Simulation summary

| Crystal | Space group | System | Functional | Result | measured |
|---|---|---|---|---|---|
| zinc-blende CdTe | F-43m | - | DFT (PBEsol) | a-axis length 6.493 angstrom; crystal density 5.823 g/cc; average nearest-neighbor distance 2.812 angstrom; shortest Cd nearest-neighbour distance 2.812 angstrom; distance from cadmium to the furthest atom in its first coordination sphere 2.812 angstrom | a = 6.482 Å (zinc blende), density 5.849 g/cm³ |
| beta-Ni$_4$Mo | - | - | r2SCAN meta-GGA | average DOS within approximately ±0.2 eV of the Fermi level 0.964 states/eV per atom | - |
| 2H-Si | - | ε$_{biax}$ = +1.5% in the (0001) plane | GW (G0W0@LDA) | calculated VBM–CBM gap 0.97 eV | unstrained Si (4-layer polytype, P63/mmc): band gap 1.2 eV (optical transmission) |
| SnGeSi$_2$O$_8$ | Pmmm | ε$_{biax}$ = +2% in the (001) plane | PBE0@PBE | calculated minimum direct band gap 4.222 eV | - |